{"compound": "delta-YH2", "space_group": "Fm-3m", "system": "(331) surface", "method": "r2SCAN+rVV10", "work function φ [eV]": 2.09}
{"compound": "ThIr", "space_group": "Cmcm, No. 63", "method": "r²SCAN", "formation energy [eV per atom]": -1.09}
{"compound": "HfPSe (100)", "space_group": "P4/nmm, No. 129", "method": "r²SCAN", "work function φ [eV]": 4.58}
{"compound": "tungsten aluminum boride MAB phase (010)", "method": "r2SCAN+rVV10", "work function φ [eV]": 3.49}
{"compound": "Rb2O", "space_group": "P-3m1", "method": "r2SCAN+rVV10", "theoretical minimum direct energy gap [eV]": 1.45}
{"compound": "Rb3B2C6", "space_group": "R-3m, No. 166", "method": "r2SCAN+rVV10", "net magnetic moment μ [μB per atom]": 0.00}
{"compound": "TiW4As4", "space_group": "I4/m, No. 87", "method": "r²SCAN", "formation energy [eV per atom]": -0.22}
{"compound": "Mg2Pt2SnSi", "space_group": "P21/m", "method": "r²SCAN", "cell volume per atom [Å3/atom]": 17.8}
{"compound": "TaV2SbO10", "space_group": "P21/c", "system": "interstitial H", "method": "the study of a defect (r2SCAN+rVV10, against HSE06's band edges, with one trapped carrier's self-interaction removed)", "energy of formation of the defect with the Fermi energy at the gap centre, in the growth limit that favours it [eV]": -0.63}
{"compound": "Cu2ZrGeS4", "space_group": "P2/m, No. 10", "method": "r²SCAN", "cell volume per atom [Å3/atom]": 19.1}
{"compound": "MgPd2In2Sn", "space_group": "R3m, No. 160", "method": "r²SCAN", "mass density [g/cm³]": 7.57, "decomposition energy ΔE_d (compound minus competing phases) [meV atom⁻¹]": 13, "crystal binding energy relative to isolated atoms [eV per atom]": 3.50, "D(E_F) [per eV per atom]": 0.34}
{"compound": "ScOs2", "space_group": "P63/mmc", "method": "r²SCAN", "net magnetic moment μ [μB per atom]": 0.00}
{"compound": "Ho2RhSi3", "space_group": "P63/mmc, No. 194", "method": "r²SCAN", "formation energy [eV per atom]": -1.01}
{"compound": "TiMoS", "space_group": "P4/nmm, No. 129", "method": "rev-vdW-DF2", "theoretical electronic band gap [eV]": 0.00}
{"compound": "BaBe3O4", "space_group": "P-62c, No. 190", "system": "start: HSE06", "method": "GW (G0W0 from HSE06)", "theoretical electronic band gap [eV]": 7.17}
{"compound": "SrPdGa3", "space_group": "Cmcm, No. 63", "method": "r²SCAN", "net magnetic moment μ [μB per atom]": 0.00}
{"compound": "B2 PdCu (211)", "space_group": "Pm-3m, No. 221", "method": "r²SCAN", "work function φ [eV]": 4.78}
{"compound": "HfPd (111)", "space_group": "Cmcm, No. 63", "method": "r²SCAN", "work function φ [eV]": 4.09}
{"compound": "Li2CuO2 (lithium cuprate)", "space_group": "Immm, No. 71", "method": "r²SCAN", "cell volume per atom [Å3/atom]": 9.8, "measured": "volume = 9.62 Å³/atom (diffraction)"}
{"compound": "LiBa2Ir3", "space_group": "R-3m", "method": "PBE", "cell volume per atom [Å3/atom]": 21.1}
{"compound": "Fe5Sb4", "space_group": "Imm2", "method": "r²SCAN", "formation energy [eV per atom]": 0.11}
{"compound": "GaSb doped to 10^19.75 cm⁻³ with beryllium, grown at 700 °C in 10^−0.5 bar of hydrogen with the anion chemical potential a fraction 0.65 of the way from the anion-poor to the anion-rich limit, and subsequently annealed at 550 °C", "method": "VASP (PBEsol with hybrid band edges)", "remark": "in holes, at the solubility limit", "log10 of the doping limit per cubic centimeter": 19.97}
{"compound": "KScCl2F2", "space_group": "P4/mmm", "method": "r²SCAN", "rigidity modulus [GPa]": 22, "elastic modulus [GPa]": 57}
{"compound": "Na2MoO4 (sodium molybdate)", "space_group": "Cmcm, No. 63", "method": "PBEsol", "formation energy [eV per atom]": -2.06, "measured": "Na2MoO4 (Fd-3m): formation enthalpy = -1468.1 kJ/mol, or -2.1737 eV/atom (298 K)"}
{"compound": "Lu3Zr", "space_group": "I4/mmm", "method": "PBE", "cell volume per atom [Å3/atom]": 27.0}
{"compound": "Sc2O2Se", "space_group": "P63/mmc", "method": "r²SCAN", "cell volume per atom [Å3/atom]": 14.3}
{"compound": "Pt4Al3Ge", "space_group": "R3, No. 146", "method": "r²SCAN", "formation energy [eV per atom]": -0.87}
{"compound": "⅔ H + ⅓ Br on Si(111)", "method": "VASP (HSE06)", "EA [eV]": 4.34}
{"compound": "LiBiO2", "space_group": "C2/c", "method": "r²SCAN", "r2SCAN-calculated ε_inf": 4.78}
{"compound": "threefold-coordinated oxygen vacancy adjacent to Si in 4 nm HfO2 on 3 nm SiO2", "method": "HSE06 defect levels and relaxation energies in a Poisson and trap-rate device model", "memory window width [V]": 4.84, "common logarithm of the retention lifetime in seconds": 5.13, "log₁₀(t_erase/s)": -1.25}
{"compound": "cubic rubidium cadmium fluoride", "space_group": "Pm-3m, No. 221", "method": "r²SCAN", "formation energy [eV per atom]": -2.71}
{"compound": "TiIrGe (201)", "space_group": "Pnma, No. 62", "method": "r²SCAN", "remark": "perhaps lowered by a distortion", "surface energy per unit area [J/m²]": 1.87}